Calculated properties

crystal & symmetry & system & lab value & method & remark & result \\
\hline
Ta2AgCo3Ni2 & Cmmm & - & - & r2SCAN & - & bulk elastic modulus 227 GPa \\
NiCu3Al3 & R3m & - & - & HSE06 & - & density of states N(E) averaged over approximately E$_F$ ± 0.2 eV 0.273 states/eV per atom \\
SrCaMoO5 & P1 & - & - & PET-OMat-S (machine-learned potential) & without LO-TO splitting & highest phonon wavenumber at q = 0 (without LO–TO splitting) 749 cm^-1 \\
CrIr$_3$ & No. 221 & +1.5% uniaxial strain along [111] & - & PBEsol & - & density of states N(E) averaged over approximately E$_F$ ± 0.2 eV 0.715 states/eV per atom; average band velocity magnitude at E$_F$ 5.756 10⁵ m/s; spin polarization around the Fermi energy 40.72 %; largest on-site spin moment 1.634 μ_B; strain energy 6.157 meV per atom; σ (uniaxial, tension positive) 9.763 GPa \\
Au$_5$Zn$_3$ & No. 123 & +1.5% biaxial strain in the (001) plane, other dimensions held & - & r²SCAN+D4 & - & density of states N(E) averaged over approximately E$_F$ ± 0.2 eV 0.227 states/eV per atom; strain energy 6.056 meV per atom; average in-plane stress (tensile positive) 3.921 GPa \\
high quartz (silica) & - & -0.8% uniaxial strain along [0001] & - & optB88-vdW & - & strain energy 0.230 meV per atom; σ (uniaxial, tension positive) -0.733 GPa \\
CrTeBr & No. 12 & - & - & HLE17 & - & magnetic moment per atom 1.00 Bohr magnetons per atom \\
uranium nitride chloride & No. 129 & +1% uniaxial strain along [001] & - & LDA+U & - & magnetic moment per atom 0.67 Bohr magnetons per atom \\
GeFe$_2$O$_4$ & No. 227 & -3% biaxial strain in the (111) plane & unstrained GeFe2O4 (Fd-3m): volume = 10.63 Å³/atom (diffraction) & PBEsol & - & V/N 10.1 Å^3/atom \\
2H delafossite copper gallium oxide & - & +2% uniaxial strain along [0001] & - & PBEsol & doubtful & orientationally averaged effective hole mass (harmonic average) 3.329 m_0 \\
TaW$_3$Cu$_2$ & No. 65 & +1.5% uniaxial strain along [010] & - & PET-MAD-S 1.6 (machine-learned potential) & - & V/N 15.0 Å^3/atom \\
Mg4ZnSeTe4 & Cm & +2.25% biaxial strain in the (001) plane, other dimensions held & - & r2SCAN & - & strain energy 8.830 meV per atom; average in-plane stress (tensile positive) 1.928 GPa \\